## BeF2 in P42/mnm, No. 136
r2SCAN0 results
cell volume per atom: 15.4 Å3/atom
experiment: BeF2 (P6222): volume 12.43 Å³/atom (diffraction)

## MnFeF6 in C2/c, No. 15
r2SCAN+U results
E_compound − E_competing phases: 16 meV/atom